zircon lutetium orthovanadate / r²SCAN / formation enthalpy: -3.25 eV per atom
NaCl-type lanthanum nitride / B3LYP / formation enthalpy: -1.44 eV per atom [measured: formation enthalpy = -303 kJ/mol (298 K)]
rock-salt neodymium nitride / GGA-PBE / formation enthalpy: -1.34 eV per atom [measured: formation enthalpy = -327 kJ/mol (rock salt)]
zinc-blende ZnS (space group F-43m) / r²SCAN+D3 / formation enthalpy: -0.97 eV per atom [measured: formation enthalpy = -205.98 kJ/mol (sphalerite, 298.15 K)]
Cu2CdSiS4 (space group Pmn21) / GGA-PBEsol / formation enthalpy: -0.55 eV per atom
lorandite (TlAsS₂) / revTPSS / formation enthalpy: -0.26 eV per atom
tolbachite (copper(II) chloride) / revPBE+D3 / formation enthalpy: -0.51 eV per atom [measured: formation enthalpy = -220.1 kJ/mol (298 K)]
Eu₃Fe₅O₁₂ garnet / PBE0 / formation enthalpy: -2.29 eV per atom
Ti₂Ag (space group I4/mmm) / optB88-vdW / formation enthalpy: -0.08 eV per atom [measured: formation enthalpy = -6.901 kJ/mol, or -0.02384 eV/atom (powder, direct synthesis calorimetry)]
Nb₅Ga₃ (space group I4/mcm) / r²SCAN / formation enthalpy: -0.41 eV per atom [measured: formation enthalpy = -212 kJ/mol (give or take 0.018, by direct synthesis calorimetry)]
LuNiSi₃ (space group Cmmm) / optB86b-vdW / formation enthalpy: -0.66 eV per atom
lacunar spinel GaMo₄S₈ (space group F-43m) / vdW-DF3-opt2 / formation enthalpy: -0.87 eV per atom
holmium manganite (space group P6₃cm) / HSE / formation enthalpy: -2.89 eV per atom
spinel ZnSc₂S₄ / MS2 / formation enthalpy: -1.73 eV per atom
claudetite (As2O3) (space group P21/c), on the r2SCAN+rVV10 structure / RPA / formation enthalpy: -1.36 eV per atom [measured: formation enthalpy = -313 kcal/mol for As4O6 (monoclinic, 298 K)]
GdFe3(BO3)4 (space group R32) / rev-vdW-DF2 / formation enthalpy: -2.22 eV per atom